| Crystal | Space group | System | Method | Average volume per atom [A^3/atom] | lab value |
|---|---|---|---|---|---|
| rhombohedral HgCdSeTe | R3m | - | DFT-PBEsol | 24.8 | - |
| beta-LiPb | Pm-3m | -3.6% uniaxial strain along [110] | DFT-r2SCAN | 21.7 | unstrained LiPb (Pm-3m): volume = 21.84 Å³/atom (diffraction) |
| tetragonal Sc4In2SbAs | P4/mmm | - | revPBE | 23.0 | - |
| La3ScGe3 | P-6m2 | at 4.5 GPa | DFT-PBE | 27.2 | - |
| InGaAl2O6 | Cm | +3% biaxial strain in the (100) plane | DFT-PBE | 11.5 | - |
| cubic Ag3Sn | Pm-3m | - | DFT-PBE | 19.6 | Ag3Sn (Pmmn): volume = 18.49 Å³/atom (diffraction) |
| trigonal Ti2Mo3Ni | P3m1 | P = 2.5 GPa | DFT-PBEsol | 14.7 | - |
| rutile-type silicon(IV) oxide | - | - | PET-OMat-S (machine-learned potential) | 8.0 | volume = 7.77 Å³/atom (diffraction) |
| tetragonal TaMoCuAl5 | P4/mmm | (001) biaxial strain, ε = -3% | DFT-PBEsol | 14.2 | - |
| orthorhombic SnGe | Imm2 | (010) biaxial strain, ε = +1% | PET-OMAD-S (machine-learned potential) | 28.9 | - |
| PdPtNi2Si4 | Pm | - | DFT-r2SCAN | 13.5 | - |
| monoclinic LiBiHf2O6 | C2/m | (001) biaxial strain, ε = -1.6% | DFT-PBE | 15.2 | - |
| tetragonal MgZn4O5 | I-4m2 | (110) biaxial strain, ε = +2% | DFT-PBEsol | 11.9 | - |
| hexagonal Ti6InSb | P-6m2 | P = 7.5 GPa | DFT-PBE | 16.9 | - |
| WO3 | P4/nmm | at 8 GPa | DFT-PBEsol | 13.3 | WO3 (P4/nmm) at ambient pressure: volume = 13.83 Å³/atom (diffraction) |
| tetragonal MoAg | P4/mmm | (001) biaxial strain, ε = -1.2% | DFT-PBEsol | 15.5 | - |
| PrBi2O4I | P4/mmm | at 12 GPa | PET-OMat-S (machine-learned potential) | 17.1 | PrBi2O4I (P4/mmm) at ambient pressure: volume = 18.94 Å³/atom (diffraction) |
| RbLiSr2Cl6 | P4/mmm | at 3 GPa | SevenNet-0 (machine-learned potential) | 32.3 | - |
| orthorhombic silicon(IV) sulfide | - | P = 4 GPa | PET-OMAD-S+D3(BJ) (machine-learned potential) | 19.2 | SiS2 (Ibam) at ambient pressure: volume = 24.65 Å³/atom (diffraction) |
| hexagonal In2SeS | P-6m2 | (0001) biaxial strain, ε = +0.75% | PET-OMat-S+D3(BJ) (machine-learned potential) | 28.1 | - |
| rhombohedral MgCd4S4Se | R3m | - | PET-OMat-S (machine-learned potential) | 26.3 | - |
| orthorhombic Pb2HfTiO6 | Pmm2 | - | PW91 | 13.9 | - |
| orthorhombic Ta6V3Ni3C2 | Imm2 | - | DFT-PBE | 13.7 | - |
| rhombohedral ScInN2 | R-3m | -3% uniaxial deformation along [0001] | PET-MAD-S 1.6 (machine-learned potential) | 11.7 | - |